compound & space group & case & method & remark & result & expt. \\
\hline
Mn5Pt3Ni4 & Pm & - & DFT (PBEsol) & not the ground state & mass density 12.08 g cm⁻³; mean NN distance 2.538 Å; lattice parameter along the a axis 5.227 Å; b lattice parameter 3.689 Å; unit-cell edge length c 8.159 Å; angle between the a and c axes of the conventional cell 107.0 degrees & - \\
LaMn2Ge & R-3m & - & DFT-LDA & - & lattice parameter along the a axis 4.091 Å; unit-cell edge length c 15.06 Å; mass density 7.334 g cm⁻³; mean NN distance 2.436 Å; Mn–neighbour distance averaged over the 7 closest atoms 2.411 Å & - \\
orthorhombic In₆P₄SbAs & C222 & V_In⁰ (next to 1 As, 2 P and 1 Sb), pure-element reservoirs, 24-atom supercell & DFT (PBEsol) & doubtful: it relaxed to a cell whose proportions differ from the given one's by over 8% & ΔE_f 2.43 eV & - \\
rhombohedral LiHg & R3̄m & V_Hg⁰, 32-atom simulation cell & DFT (PBEsol) & - & average outward displacement of the defect's nearest neighbors -0.039 Å; largest displacement magnitude among host-lattice atoms 0.061 Å & - \\
YNbO4 & P2/c & - & r2SCAN meta-GGA & - & volume per atom 12.2 Å^3/atom & YNbO4 (C2/c): volume = 12.22 Å³/atom (diffraction) \\
monoclinic Y₂Sc₂AlInN₆ & Cm & - & vdW-DF-C09 & doubtful: it includes the strain energy of another functional's geometry & enthalpy of formation -1.71 eV/atom & - \\
orthorhombic WO₃ & Cmcm & V_W⁰, supercell of 32 atoms, under tungsten-rich conditions & DFT (PBE) & doubtful: the cell isn't fully relaxed & ΔE_f 13.69 eV & - \\
orthorhombic FeCoNi & Imm2 & (010)-oriented surface, film thickness 7.0 Å & DFT (PBE) & - & net magnetic moment μ 1.70 μ_B/atom & - \\
monoclinic Mg₅AlIn & C2/m & - & DFT (PBE) & - & mass density 2.785 g cm⁻³; mean NN distance 2.917 Å; lattice parameter along the a axis 15.60 Å; b lattice parameter 6.143 Å; unit-cell edge length c 7.353 Å; angle between the a and c axes of the conventional cell 117.0 degrees & - \\
GeSi5N8 & R-3m & - & DFT (PBE) & - & theoretical largest energy gap near the Fermi level 2.514 eV; theoretical HOMO-LUMO energy gap ΔE_HL 2.514 eV & - \\
orthorhombic TiNb₂MoSi₈ & C222 & V_Si⁰ (next to 1 Mo, 2 Nb, 9 Si and 2 Ti), 24-atom simulation cell & DFT (PBE) & - & density of electronic states g(E) within roughly 0.4 eV on either side of the Fermi level 0.385 states/eV per atom & - \\
monoclinic In₂GaAl₃P₃As₃ & Cm & (010)-oriented surface, film thickness 12.1 Å & HSE06 hybrid DFT & - & theoretical band gap 1.86 eV & - \\
wurtzite MgO & P63mc & (11-20) surface, 5.0 Å film & DFT (PBEsol) & doubtful: it includes the strain energy of another functional's geometry & surface formation energy 1.49 J/m2 & MgO (Fm-3m): mean surface energy = 1.2 J/m² (approximate) \\
orthorhombic AgAuO & Cmme & Au_Ag⁰, 24-atom simulation cell & HSE03 & - & theoretical largest energy gap near the Fermi level 1.373 eV; theoretical HOMO-LUMO energy gap ΔE_HL 1.373 eV & - \\
MgTi2P2O10 & P21/c & neutral Ti interstitial, 30-atom cell, from the pure elements & SevenNet-l3i5+D3(BJ) (machine-learned potential) & - & ΔE_f -0.43 eV & - \\
orthorhombic InGaSb₂ & Pmn2₁ & (100)-oriented surface, film thickness 8.9 Å & PET-OMat-S (machine-learned potential) & - & surface formation energy 0.38 J/m2 & - \\
ZrO2 & P42/nmc & (100) surface, 12.7 Å film & HSE06 hybrid DFT & - & theoretical smallest valence-to-conduction band gap at the same k-point 4.937 eV & ZrO2 (tetragonal, P42/nmc): smallest direct gap = 5.87 eV (film, nanostructure, 5 nm layers in Al2O3 nanolaminate, Al2O3 absorption subtracted, optical transmission and reflection) \\
trechmannite (AgAsS₂) & - & Agᵢ⁰, pure-element reservoirs, 24-atom supercell & DFT (PBEsol) & - & ΔE_f 0.94 eV & - \\
hexagonal VNbC₂ & P6̄m2 & (112̄0)-oriented surface, film thickness 7.6 Å & r2SCAN meta-GGA & - & density of electronic states g(E) within roughly 0.2 eV on either side of the Fermi level 0.677 states/eV per atom & - \\
orthorhombic RuNiSi₂ & Pmn2₁ & (100)-oriented surface, film thickness 7.5 Å & r2SCAN+rVV10 & doubtful: it includes the strain energy of another functional's geometry & surface formation energy 2.44 J/m2 & - \\
cubic AgPb & Pm3̄m & - & PET-OMat-S (machine-learned potential) & without LO-TO splitting & maximum zone-center phonon frequency (no LO-TO splitting) 71 cm^-1 & - \\
trigonal HfSSe & P3m1 & free-standing 2D crystal, 5-layer stack & PBE+D3(BJ) & - & energy of cleavage 0.45 J/m2 & - \\
hexagonal Au₃Ag₃Sn₂ & P6̄m2 & Bi_Sn (site 1 of 2), 16.7% Bi substitution & DFT (PBEsol) & - & lattice parameter along the a axis 6.058 Å; unit-cell edge length c 4.709 Å; average of the 12 shortest interatomic distances from the doping site 3.044 Å; volume change per atom 1.644 % & - \\
cubic InBi & F4̄3m & (110)-oriented surface, film thickness 11.9 Å & DFT (PBE) & - & electron affinity χ 3.99 eV & - \\
bcc Nb & - & Cᵢ⁰, pure-element reservoirs, 32-atom supercell & DFT (PBEsol) & - & ΔE_f -0.94 eV & - \\
cubic Ca₂ZrHfO₆ & Fm3̄m & - & DFT (PBEsol) & - & average high-frequency dielectric constant 4.581; polarization-averaged long-wavelength refractive index 2.140; birefringence n_∥ − n_⊥ relative to the optic axis 0.000 & - \\
Mo4SSeTe6 & - & neutral Mo vacancy (next to 2 Mo, 1 S and 5 Te) in a sheet, 24-atom cell, from the pure elements & PET-OMat-S (machine-learned potential) & - & ΔE_f 1.75 eV & - \\
tetragonal LuNi₂B₂C & I4/mmm & Al_Ni, 10% Al substitution & DFT (PBE) & - & density of electronic states g(E) within roughly 0.4 eV on either side of the Fermi level 0.432 states/eV per atom & - \\
hexagonal WMoSe₄ & P6̄m2 & Al_Mo, 1 of 4 replaced & PBE+D3(BJ) & - & lattice parameter along the a axis 3.310 Å; unit-cell edge length c 12.65 Å; average of the 6 shortest interatomic distances from the doping site 2.529 Å; volume change per atom 1.242 % & - \\
monoclinic Ni₃Sn₄ & C2/m & (110)-oriented surface, film thickness 11.6 Å & r2SCAN meta-GGA & - & electron work function 4.51 eV & - \\
sphalerite-type CdSe & - & (110)-oriented surface, film thickness 6.6 Å & HSE06 hybrid DFT & - & ionisation energy 6.23 eV & CdSe (wurtzite, P63mc): ionisation energy = 6.62 eV ((110) face, photothreshold) \\
β-ZrNCl & - & free-standing 2D crystal, thickness 1 layer & DFT-LDA & - & electron affinity χ 5.05 eV & - \\